DFT results

Formula  Symmetry  Functional  Remark  Bulk modulus [GPa]  observed
InAg2Au3  Pmmn, #59  PET-MAD-S 1.6 (machine-learned potential)  -  95  -
titanium disilicide  P21/m, #11  DFT-r2SCAN  -  135  TiSi2 (Fddd): bulk modulus 148.9 GPa (single crystal, Hill average of Nakamura's measured elastic constants)
Cu2ZnSiS3Se  Cm  PET-MAD-S 1.6 (machine-learned potential)  -  77  -
Ni4Pd3Co2  C2/m, #12  DFT-PBEsol  -  216  -
ZnPt2TiLa  I-4m2, #119  DFT-PBEsol  -  129  -
AgK2Rb3Sb2  R-3m, #166  MACE-MPA-0 (machine-learned potential)  -  16  -
Al6Au3Sr2  P-62m, #189  DFT-PBEsol  -  74  -
ScYSi  I4/mmm, #139  DFT-PBEsol  -  77  -
HgZn2S3  Cmc21, #36  DFT-HSE06  -  69  -
Hg4Sn2SiGeAs8  Amm2  PET-MAD-S 1.6 (machine-learned potential)  -  61  -
CsF2  I4/mmm, #139  PET-MAD-S 1.6 (machine-learned potential)  -  20  -
ordered Sc2Co3In0.5Ga0.5  P-3m1, #164  DFT-r2SCAN  doubtful: it relaxed to a cell whose proportions differ from the given one's by over 8%  116  -